Calculated properties

| Compound | Space group | Case | Functional | Remark | Result | experiment |
|---|---|---|---|---|---|---|
| Ta3NbN4O4 | Cm, no. 8 | - | r2SCAN meta-GGA | - | minimum distance from Nb to its nearest neighbors 1.901 Å; longest Nb–neighbour distance in the first coordination sphere 2.245 Å | - |
| AgCu2In | Cmmm, no. 65 | in the AgCu2Al lattice | DFT-LDA | - | density of electronic states g(E) within roughly 0.2 eV on either side of the Fermi level 0.236 states/eV per atom; mean magnitude of the group velocity on the Fermi surface 11.73 10⁵ m/s | - |
| defect chalcopyrite HgAl2Se4 | I-4 | +3% biaxial strain in the (110) plane, other dimensions held | DFT (PBEsol) | without LO-TO splitting | ω_max(Γ) 355 cm-1 | - |
| InGaSSe | - | 2D sheet, uniaxial strain of +2% parallel to the shortest primitive vector | DFT (PBE) | - | mean distance to the closest neighbouring atom 2.528 Å; out-of-plane distance between the outermost atoms 5.017 Å; minimum distance from Ga to its nearest neighbors 2.430 Å; longest Ga–neighbour distance in the first coordination sphere 2.645 Å; in-plane strain perpendicular to the loading direction -0.523 % | - |
| titanium dioxide | P6222, no. 180 | -1.5% (11-20) biaxial strain | Buckingham (force field) | - | atomic volume 21.2 Å³/atom | unstrained TiO2 (P42/mnm): volume = 10.39 Å³/atom (300 K, diffraction) |
| ordered In0.25Ga0.75P | R3m, no. 160 | +1.2% uniaxial deformation along [1-100] | PET-OMat-S (machine-learned potential) | - | ΔE vs. the undeformed cell 1.086 meV/atom; stress along the uniaxial loading direction (positive for tension) 1.294 GPa | - |
| ordered Sn0.75Ge0.25S2 | - | 2D sheet, uniaxial strain of +2% parallel to the shortest primitive vector | DFT (PBEsol) | - | computed direct band gap 1.169 eV | - |
| Cs2Mn3TiF12 | R-3m, no. 166 | - | PBE+U | - | formation energy -3.25 eV/atom | - |
| TiTaRu2 | P4/mmm, no. 123 | ε_biax = +1% in the (001) plane, all other strains zero | r2SCAN meta-GGA | - | mean magnitude of the group velocity on the Fermi surface 3.105 10⁵ m/s; ΔE vs. the undeformed cell 4.314 meV/atom; mean in-plane normal stress in the tension-positive convention 4.829 GPa | - |
| Mo3IrCuAl3 | P3m1, no. 156 | -2% (0001) biaxial strain | DFT (PBEsol) | - | lattice parameter a 4.160 Å; unit-cell parameter c 8.025 Å; volumetric mass density 8.625 g/cm^3; mean distance to the closest neighbouring atom 2.537 Å; minimum distance from Al to its nearest neighbors 2.512 Å; longest Al–neighbour distance in the first coordination sphere 3.107 Å | - |
| CsCu2Br3 | Cmcm, no. 63 | - | DFT (PBE) | - | atomic volume 32.5 Å³/atom | volume = 29.52 Å³/atom (diffraction) |
| Pt3Ag | Cmmm, no. 65 | -1% uniaxial deformation along [001] | EAM (force field) | - | atomic volume 15.0 Å³/atom | unstrained Pt3Ag (Pm-3m): volume = 14.83 Å³/atom (diffraction) |
| zinc-blende GaN | F-43m | +0.8% uniaxial strain along [001] | GFN1-xTB (tight binding) | - | ΔE vs. the undeformed cell 0.262 meV/atom; stress along the uniaxial loading direction (positive for tension) 0.820 GPa | - |
| MnP-type chromium phosphide | - | -4.5% (100) biaxial strain | DFT-LDA | - | density of electronic states g(E) within roughly 0.2 eV on either side of the Fermi level 0.799 states/eV per atom | - |
| NiIn4 | Ccce, no. 68 | +2% (001) biaxial strain | DFT (PBE) | - | longest In–neighbour distance in the first coordination sphere 3.193 Å | - |
| ordered HgSe0.5S0.5 | P-4m2, no. 115 | -3.6% (100) biaxial strain | DFT (PBE) | - | atomic volume 28.0 Å³/atom | - |